Calculated properties

In the lab, LaB6 (Pm-3m) shows a Debye temperature of 404 K (298 K, from elastic constants, derived from measured elastic constants). cubic LaB₆ [Pm-3m] was studied in MACE-MPA-0 (machine-learned potential), where its longitudinal wave speed cL in a polycrystal equals 8.568 km/s, its shear sound speed (polycrystalline) equals 4.738 km/s and its ΘD (elastic) equals 719.9 K.
Within DFT-PBE, trigonal TaNbC₂ [P3m1] (lattice parameters set to TaNbN₂ values) is found to have a DOS within ~0.4 eV of EF of 0.487 states/eV per atom.
Measurements on unstrained Ta2O5 (Pmmm) find a volume of 12.73 Å³/atom (diffraction). Within DFT-PBEsol, Ta2O5 [Cmmm] (+4.5% uniaxial strain along [100]) is found to have a volume of 14.1 Å³/atom.
rhombohedral K₄CdP₂ [R-3m] was studied in DFT-PBEsol (remark: doubtful), where its average ε∞ equals 4.983 and its polarization-averaged long-wavelength refractive index equals 2.232.
Within DFT-PBEsol, defect chalcopyrite ZnGa₂S₄ (+2% biaxial strain parallel to (001), zero out-of-plane strain) is found to have a calculated direct gap Eg,dir of 2.127 eV.
Within DFT (r2SCAN), hexagonal InBC [P-6m2] is found to have a crystal density of 6.191 g/cc, a mean nearest-neighbor separation of 2.038 Å, a cell length a of 2.838 Å, a lattice parameter c of 5.294 Å and a mean distance d_avg of the 18 nearest atoms from the In site of 3.021 Å.
Within DFT (LDA), rhombohedral SnGeSi₆ [R3m] is found to have a polycrystalline shear modulus in the Voigt-Reuss-Hill approximation of 56.82 GPa, a polycrystalline Young's modulus (Hill) of 139.4 GPa, an elastic constant C11 of 167.7 GPa, an elastic constant C12 of 47.90 GPa and an elastic constant C13 of 39.83 GPa.
When CdSe (P63mc) is measured, the volume is 28.05 Å³/atom (diffraction). Within Stillinger-Weber (force field), zincblende CdSe [F-43m] is found to have a volume of 27.7 Å³/atom.